{"compound": "NaLaTi2O6", "space_group": "P4/mmm", "method": "r²SCAN", "volume per atom [A^3/atom]": 12}
{"compound": "Zr2GeSiO8", "space_group": "I-4, No. 82", "method": "WC", "formation enthalpy [eV per atom]": -2.9}
{"compound": "CdCuPF", "space_group": "P-6m2, No. 187", "method": "PW91", "computed energy band gap [eV]": 0.0}
{"compound": "SnHf2SiO8", "space_group": "Pmmm", "method": "PBEsol", "formation enthalpy [eV per atom]": -2.8}
{"compound": "SiC", "space_group": "P3m1", "system": "+1.5% biaxial strain in the (0001) plane, other dimensions held", "method": "PBEsol", "computed energy band gap [eV]": 1.6, "experiment": "unstrained SiC (4H polytype, P63mc): band gap 3.26 eV"}
{"compound": "Cd4Se3S", "space_group": "Pm-3m, No. 221", "method": "WC", "remark": "doubtful", "mean density of states in a window of roughly ±0.2 eV centred on EF [states/eV per atom]": 0.156}
{"compound": "WMo3N4", "space_group": "P-3m1", "system": "+2% uniaxial strain along [1-100]", "method": "PBE", "volume per atom [A^3/atom]": 10}
{"compound": "FeSb2", "space_group": "Pnnm, No. 58", "method": "r²SCAN", "remark": "doubtful: it includes the strain energy of another functional's geometry", "formation enthalpy [eV per atom]": 0.1, "experiment": "formation enthalpy -15.1 kJ/mol (298 K)"}
{"compound": "SnGeO2", "space_group": "P4/nmm, No. 129", "system": "-3% (001) biaxial strain", "method": "rev-vdW-DF2", "volume per atom [A^3/atom]": 15}
{"compound": "LaSc2S4I", "space_group": "P4/mmm, No. 123", "system": "using the LaSc2S4Br cell parameters", "method": "r²SCAN", "elastic stiffness coefficient c33 [GPa]": 81.89, "elastic stiffness coefficient c44 [GPa]": 5.66, "Poisson's ratio (Voigt–Reuss–Hill average)": 0.384}
{"compound": "kalininite (ZnCr2S4)", "system": "using the ZnAl2S4 cell parameters", "method": "PBEsol", "computed energy band gap [eV]": 0.0}
{"compound": "NbZr3O8", "space_group": "I4/mmm, No. 139", "system": "external pressure of 1.5 GPa", "method": "PET-OMAD-S (machine-learned potential)", "volume per atom [A^3/atom]": 11}
{"compound": "Mg3Zn2O5", "space_group": "I4/mmm, No. 139", "method": "r²SCAN", "electron band mass [m_e]": 0.30}
{"compound": "Pb2SSe", "space_group": "R-3m, No. 166", "system": "+1.5% (0001) biaxial strain", "method": "PET-MAD-S 1.6 (machine-learned potential)", "volume per atom [A^3/atom]": 28}
{"compound": "CdZn4O5", "space_group": "Cm", "system": "+0.8% biaxial strain in the (001) plane", "method": "PBEsol", "volume per atom [A^3/atom]": 13}
{"compound": "HfZrNb2O8", "space_group": "P2, No. 3", "method": "MACE-MPA-0 (machine-learned potential)", "incompressibility [GPa]": 190}
{"compound": "PdNi3Si4", "space_group": "Pm, No. 6", "method": "PET-OMat-S (machine-learned potential)", "volume per atom [A^3/atom]": 13}
{"compound": "rock-salt LiCl", "system": "+1.5% (110) biaxial strain", "method": "PBEsol", "lowest optical-branch frequency at the BZ center (negative for an imaginary mode) [cm-1]": 175.5, "mean clamped-ion dielectric constant": 3.052, "orientationally averaged refractive index in the long-wavelength limit": 1.747, "experiment": "unstrained LiCl (Fm-3m): refractive index 1.662 (at 589 nm, 298 K); unstrained LiCl (NaCl structure, Fm-3m): electronic permittivity 2.75 (290 K)"}
{"compound": "MgZn2O3", "space_group": "Cmc21, No. 36", "system": "uniaxial strain ∥ [010]: +0.8%", "method": "HSE06@PBE", "computed energy band gap [eV]": 3.1, "experiment": "MgZn2O3 (alloy, P63mc): band gap 3.99 eV (film, optical transmission)"}
{"compound": "LuTaO4", "space_group": "R-3m", "method": "PET-OMat-S+D3(BJ) (machine-learned potential)", "volume per atom [A^3/atom]": 11, "experiment": "LuTaO4 (P2/c): volume 11.92 Å³/atom (diffraction)"}
{"compound": "CdBeH2F2", "space_group": "Cmmm, No. 65", "method": "PBE+D3(BJ)", "volume per atom [A^3/atom]": 12}
{"compound": "ZrTiO4", "space_group": "P-4m2, No. 115", "system": "external pressure of 20 GPa", "method": "r²SCAN", "remark": "doubtful", "direction-averaged hole mass mh (harmonic mean) [m_e]": 1.241}
{"compound": "WReS4", "space_group": "P-6m2", "system": "at 6 GPa", "method": "MS2", "mean density of states in a window of roughly ±0.2 eV centred on EF [states/eV per atom]": 0.556}
{"compound": "Ta3VO10", "space_group": "Pm", "system": "at 6 GPa", "method": "PBEsol", "longest O–X distance (X = first-shell neighbor) [Å]": 2.152, "volumetric change [%]": -3.303}
{"compound": "alpha-quartz GeO2", "method": "r²SCAN", "computed energy band gap [eV]": 3.9, "experiment": "band gap 6.6 eV (hexagonal, quartz type)"}
{"compound": "VTa2NbC4", "space_group": "Pmm2, No. 25", "system": "uniaxial strain ∥ [100]: -0.75%", "method": "PBEsol", "volume per atom [A^3/atom]": 10}
{"compound": "Sn2Si5Ge", "space_group": "P3m1", "system": "+0.5% uniaxial strain along [11-20]", "method": "MACE-MPA-0 (machine-learned potential)", "volume per atom [A^3/atom]": 24}
{"compound": "MnFe2Ni9", "space_group": "P-3m1, No. 164", "method": "RPBE", "net magnetization [Bohr magnetons per atom]": 1.2}
{"compound": "NbMo2WS8", "space_group": "P-6m2, No. 187", "method": "PBE+D3(BJ)", "remark": "doubtful", "mean density of states in a window of roughly ±0.4 eV centred on EF [states/eV per atom]": 0.188}
{"compound": "CoPdB", "space_group": "Ima2, No. 46", "method": "PW91", "net magnetization [Bohr magnetons per atom]": 0.2}
{"compound": "Ga2AlP3", "space_group": "I-4m2", "system": "-2.4% biaxial strain in the (001) plane", "method": "HSE06@PBE", "computed minimum direct energy gap [eV]": 2.668}
{"compound": "Na2ClBr", "space_group": "R-3m, No. 166", "system": "-1% (10-10) biaxial strain", "method": "PBE", "strain-induced change in total energy [meV/atom]": 0.926, "average in-plane stress (tensile positive) [GPa]": -0.426}